First-principles data

With HSE06@PBE, we obtain for Sn3Se5S (R3) a calculated smallest direct gap of 1.415 eV. Experiment gives Sn3Se5S (alloy, P-3m1) an optical gap of 1.41 eV (300 K, piezoreflectance).
Calculations on an ordered Cd0.5Zn0.5O(010) slab (Pmn21) (slab thickness = 6.1 Å) with PET-OMat-S (machine-learned potential) yield a surface energy of 1.87 J/m2.
With PBEsol, we obtain for an Al3Cu(111) slab (Pm-3m) (slab thickness = 4.5 Å) a work function of 4.31 eV.
With HSE06@PBE, we obtain for a pyrite-type zinc disulfide(001) slab (slab thickness = 9.0 Å) a calculated band gap of 2.39 eV. In the lab, bulk ZnS2 (Pa-3) shows a band gap of 2.7 eV.
Calculations on Zr4CN3 (R-3m) with AM05 yield a density of states within about 0.4 eV of the Fermi level of 0.290 states/eV per atom.
With r²SCAN, we obtain for RbBiF4 (R-3m) a volume of 18.3 Å³/atom.
With PBE, we obtain for Ni substituting for Pd (next to 12 Pd) in PtPd2 (P-3m1) (1 in 16) a substitution energy of 0.15 eV.
Calculations on the (100) surface of TeO3 (Pnma) (13.2 Å film) with HSE06@PBE yield an ionization potential of 10.34 eV.